Simulation summary

Within r2SCAN, Ba3CaTb8Pd4O20 (space group Fdd2, no. 43) is found to have a ΔH_f of -2.96 eV/atom.
barium disilicate (space group Pmn21, no. 31) was studied in r2SCAN+rVV10, where its ΔH_f equals -3.21 eV/atom. When BaSi2O5 (Pnma) is measured, the formation enthalpy is -609 kcal/mol (298 K).
Within r2SCAN+rVV10, Ca11Te9Br4 (space group C2/m, no. 12) is found to have a ΔH_f of -1.99 eV/atom.
ThRhSi3 (space group I4mm) was studied in r2SCAN, where its ΔH_f equals -0.83 eV/atom.
Within PBE, BaSrIr4 (space group F-43m, no. 216) is found to have a ΔH_f of -0.14 eV/atom.
Within r2SCAN, KCdP (space group P63/mmc, no. 194) is found to have a ΔH_f of -0.48 eV/atom.
Within r2SCAN, AcMg2Pd2 (space group I4/mmm, no. 139) is found to have a ΔH_f of -0.68 eV/atom.
zinc-blende beryllium polonide was studied in r2SCAN+rVV10, where its ΔH_f equals -0.12 eV/atom.
Within r2SCAN+U, Mn2FeTaO6 (space group R3, no. 146) is found to have a ΔH_f of -2.37 eV/atom.
Er3Cu4Si4 (space group Immm, no. 71) was studied in r2SCAN, where its ΔH_f equals -0.69 eV/atom.
SnGeS2 (space group Pmc21, no. 26) was studied in rev-vdW-DF2, where its ΔH_f equals -0.42 eV/atom.
Within r2SCAN+rVV10, BaInGeH (space group R3m, no. 160) is found to have a ΔH_f of -0.47 eV/atom.
Within r2SCAN+rVV10, Li6Mg6Ge4Se13 (space group I-43m, no. 217) is found to have a ΔH_f of -1.05 eV/atom.
Within r2SCAN+rVV10, LaScGe (space group I4/mmm, no. 139) is found to have a ΔH_f of -0.84 eV/atom.
hafnium tetrachloride (space group P2/c, no. 13) was studied in r2SCAN+rVV10, where its ΔH_f equals -2.17 eV/atom. When HfCl4 (P2/c) is measured, the formation enthalpy is -237 kcal/mol (298 K).
Within r2SCAN, xenotime-type neodymium phosphate is found to have a ΔH_f of -3.24 eV/atom. In experiments on NdPO4 (monazite, P21/c), the formation enthalpy is -1965 kJ/mol, or -3.394 eV/atom (powder, 298.15 K, high temperature drop solution calorimetry).
ThZnAsN (space group R-3m, no. 166) was studied in HSE06+D3, where its ΔH_f equals -1.25 eV/atom.
Within r2SCAN+rVV10, molybdenum trioxide (space group Ima2, no. 46) is found to have a ΔH_f of -2.07 eV/atom. In experiments on MoO3 (orthorhombic, Pnma), the formation enthalpy is -745 kJ/mol (298 K).
Rh2CdTe (space group P4/nmm) was studied in r2SCAN, where its ΔH_f equals -0.24 eV/atom.
Na7Lu8PdS16 (space group Cm, no. 8) was studied in r2SCAN, where its ΔH_f equals -2.00 eV/atom.
Pb3ZnTiGe4O14 (space group C2) was studied in r2SCAN, where its ΔH_f equals -1.87 eV/atom.
Within r2SCAN+rVV10, Rb2YbI2Cl2 (space group I4/mmm, no. 139) is found to have a ΔH_f of -2.15 eV/atom.
As2O3 (space group P6/mmm) was studied in vdW-DF3-opt2, where its ΔH_f equals -1.12 eV/atom. In the lab, As2O3 (monoclinic, P21/c) shows a formation enthalpy of -156.29 kcal/mol (298 K).
Within r2SCAN, AcPd2Si2 (space group I4/mmm, no. 139) is found to have a ΔH_f of -0.88 eV/atom.
Within r2SCAN+rVV10, BeNiF6 (space group P1) is found to have a ΔH_f of -2.32 eV/atom.
Sr2HfSiO6 (space group Fm-3m, no. 225) was studied in r2SCAN+rVV10, where its ΔH_f equals -3.46 eV/atom.
Within r2SCAN+D4, ZnTeO3 (space group R-3) is found to have a ΔH_f of -1.32 eV/atom. Experiment gives ZnTeO3 (amorphous) a formation enthalpy of -689.6 kJ/mol.
Within r2SCAN, NiPtGa2 (space group Fm-3m, no. 225) is found to have a ΔH_f of -0.42 eV/atom.
Pd7SnS (space group Amm2, no. 38) was studied in PBEsol, where its ΔH_f equals -0.34 eV/atom.
Within r2SCAN+rVV10, B2 ZrRu (space group Pm-3m, no. 221) is found to have a ΔH_f of -0.71 eV/atom. As measured, it has a formation enthalpy of -137 kJ/mol (calorimetry).
Within r2SCAN+rVV10, Cs2YbCl4 (space group I4/mmm) is found to have a ΔH_f of -2.53 eV/atom.
Within PBE, PtCd (space group P4/mmm) is found to have a ΔH_f of -0.32 eV/atom.